DFT results

When hcp Ru is calculated with GFN1-xTB (tight binding), the volume per atom is 14.0 Å^3/atom. Experiment gives Ru (P63/mmc) a volume of 13.57 Å³/atom (diffraction).